Sc$_3$Cu$_6$Ga$_5$ [C2/m] / r2SCAN / lattice parameter along the a axis 12.56 Å / b-axis lattice constant 8.588 Å / unit-cell edge length c 4.153 Å
La$_4$AgZn$_2$Al [R$\bar{3}$m], Ga substitutional on Al (Ga$_{\mathrm{Al}}$), 1 of 4 replaced / HSE06 / ΔE$_{sub}$ -0.41 eV
Cd$_2$GeSe$_4$ [I$\bar{4}$2m], (101) surface plane, film thickness 10.5 Å / r2SCAN / electron affinity (EA) 4.06 eV
Ti$_5$Se$_4$ [I4/m] / PET-OMAD-S (machine-learned potential) / volume per atom 17.6 Å^3/atom
CdZn$_5$Se$_4$Te$_2$ [Cm] / PBEsol / theoretical largest eigenvalue gap in the neighborhood of the Fermi level 0.585 eV / theoretical ε(lowest unoccupied) − ε(highest occupied) 0.585 eV
rock-salt GaTe, B substitutional on Te (B$_{\mathrm{Te}}$), 1 of 16 replaced / r2SCAN+D3(BJ)-ATM+SOC / density of electronic states g(E) within roughly 0.4 eV on either side of the Fermi level 0.350 states/eV per atom
Mn$_4$PdNi$_5$ [Pmmm] / PBEsol / K$_0$ 179 GPa
InAl$_3$O$_6$ [Cm] / MACE-MPA-0 (machine-learned potential) / volume per atom 10.4 Å^3/atom
Mg$_3$ZrAu$_2$ [Pmc2$_1$] / PBEsol / density of electronic states g(E) within roughly 0.4 eV on either side of the Fermi level 0.514 states/eV per atom
SrAg$_2$Al$_2$ [I4/mmm], (100) surface plane, film thickness 6.5 Å / PBEsol / density of electronic states g(E) within roughly 0.2 eV on either side of the Fermi level 0.474 states/eV per atom
scheelite-type ErVO$_4$ / PBEsol / maximum site-projected spin moment 2.883 Bohr magnetons
HfZrAuAg [P4mm], (110) surface plane, film thickness 9.8 Å / HSEsol (remark: doubtful: it includes the strain energy of another functional's geometry) / surface energy σ 1.79 J m⁻²
tungstenite (WS$_2$) [P6$_3$/mmc], Ge substitutional on S (Ge$_{\mathrm{S}}$), 1 of 16 replaced / r2SCAN+rVV10 / ΔE$_{sub}$ 3.96 eV
Sr$_2$Ag$_2$SeTeF$_2$ [P4mm], Y substitutional on Sr (Y$_{\mathrm{Sr}}$) (site 1 of 2), 1 of 8 replaced / HSE06 / theoretical ε(lowest unoccupied) − ε(highest occupied) 0.000 eV
Sc2ZrZn, (110) film, about 9 Å thick (on the ordered crystal's own axes), with Y for the outermost Sc / HSE06 / density of electronic states g(E) within roughly 0.2 eV on either side of the Fermi level 0.762 states/eV per atom
ZrHgS$_2$ [C2/c], (100) surface plane, film thickness 12.4 Å / PBEsol / vacuum work function 4.96 eV
TaSn3S8 [C2/m] / LDA / density of electronic states g(E) within roughly 0.4 eV on either side of the Fermi level 0.188 states/eV per atom
RbScIn$_2$Cl$_6$ [R3], Pt substitutional on In (Pt$_{\mathrm{In}}$) (site 2 of 2), 1 of 6 replaced / PBEsol / ⟨d⟩ from the doped site to its 6 NNs 3.137 Å / atomic volume change ΔΩ/Ω$_0$ 0.502 %
Tl$_3$SbAs$_2$Te$_6$ [C2/m] / rSCAN (remark: doubtful) / hole eff. mass (directional harmonic avg.) 0.185 m_e
RbIO$_2$F$_2$ [Pca2$_1$], (100) surface plane, film thickness 12.7 Å / HSE06 / theoretical band gap 5.70 eV
TaRh$_6$Pt$_5$ [Cmmm], neutral Rh vacancy (V$_{\mathrm{Rh}}$) (next to 7 Pt, 4 Rh and 1 Ta), 36-atom cell, chemical potentials of the pure elements / PBEsol / formation enthalpy 1.89 eV
Ca$_2$AuCu [P4/mmm], neutral Au vacancy (V$_{\mathrm{Au}}$), simulation box of 32 atoms / HSE06 / density of electronic states g(E) within roughly 0.4 eV on either side of the Fermi level 0.569 states/eV per atom
beta1-Cu3Al [Fm-3m], Ag substituting for Al, 1 in 8 / HSE06 (remark: doubtful) / ΔE$_{sub}$ 1.14 eV
NbRh [P4/mmm] / PBEsol / lattice parameter along the a axis 2.831 Å / unit-cell edge length c 3.825 Å [experiment: a = 2.842, c = 3.809 Å (diffraction)]
Y2GeO5 [C2/c], Si substituting for O (site 5 of 5), 1 in 20 / HSE06 / theoretical largest eigenvalue gap in the neighborhood of the Fermi level 2.075 eV / theoretical ε(lowest unoccupied) − ε(highest occupied) 1.963 eV
orthorhombic CdP$_2$, Ti substitutional on Cd (Ti$_{\mathrm{Cd}}$), 1 of 8 replaced / LDA / net magnetic moment of the simulation cell (spin only) 2 Bohr magnetons / maximum site-projected spin moment 1.115 Bohr magnetons
W$_2$Se$_3$Te [P$\bar{6}$m2], neutral W vacancy (V$_{\mathrm{W}}$) (site 3 of 3), simulation box of 36 atoms / rVV10 (remark: doubtful) / net magnetic moment of the simulation cell (spin only) 0.343 Bohr magnetons / maximum site-projected spin moment 0.064 Bohr magnetons
MgNiZn$_{11}$ [P$\bar{1}$], neutral Zn vacancy (V$_{\mathrm{Zn}}$) (next to 2 Mg, 1 Ni and 9 Zn), simulation box of 26 atoms / PBEsol / density of electronic states g(E) within roughly 0.4 eV on either side of the Fermi level 0.304 states/eV per atom
PtPS [P2$_1$3], (110) surface plane, film thickness 8.2 Å / rev-vdW-DF2 / density of electronic states g(E) within roughly 0.2 eV on either side of the Fermi level 0.324 states/eV per atom
chalcopyrite AgInSe2 [I-42d], V substituting for In, 1 in 8 / PBEsol / ΔE$_{sub}$ 0.58 eV
Sr$_4$RhAg$_2$ [C2/m], (110) surface plane, film thickness 4.4 Å / MACE-MPA-0 (machine-learned potential) / surface energy σ 0.50 J m⁻²
Y$_3$Ni$_2$Si$_2$ [Immm] / PBEsol / volume per atom 19.5 Å^3/atom